Calculated properties

r2SCAN+rVV10 predicts that tetragonal Li2(BF4)F (No. 141) has a bulk modulus B of 56 GPa. r2SCAN+rVV10 gives 3R-silver gallium oxide a bulk modulus B of 166 GPa. In the lab, AgGaO2 (R-3m) shows a bulk modulus of 172 GPa (delafossite, powder, high-pressure X-ray diffraction). r2SCAN gives rhombohedral K2P (No. 166) a bulk modulus B of 21 GPa. r2SCAN+rVV10 predicts that monoclinic K2Ag2SnSe4 (No. 13) has a bulk modulus B of 28 GPa. r2SCAN gives TaB (Cmcm) a bulk modulus B of 301 GPa. Measurements on it find a bulk modulus of 302 GPa (compression measurement). r2SCAN gives triclinic InGa2AlO6 (No. 2) a bulk modulus B of 170 GPa. r2SCAN predicts that ZrTa3C4 (R-3m) has a bulk modulus B of 311 GPa. r2SCAN gives rhombohedral BaNi12Si6 (No. 166) a bulk modulus B of 113 GPa. r2SCAN gives hexagonal Co3Si (No. 194) a bulk modulus B of 217 GPa. r2SCAN predicts that orthorhombic RaGe (No. 63) has a bulk modulus B of 28 GPa. r2SCAN+U gives monoclinic MnSn(PO4)2 (No. 12) a bulk modulus B of 81 GPa. r2SCAN+rVV10 predicts that gamma-Na2BeF4 (Pnma) has a bulk modulus B of 45 GPa. r2SCAN+U gives orthorhombic LiCoCrO4 (No. 74) a bulk modulus B of 144 GPa. r2SCAN+rVV10 predicts that orthorhombic RbZnScTe3 (No. 63) has a bulk modulus B of 25 GPa. r2SCAN+rVV10 gives cubic Sr6ZrSe8 (No. 225) a bulk modulus B of 43 GPa. r2SCAN predicts that monoclinic FeCoAs4 (No. 10) has a bulk modulus B of 135 GPa.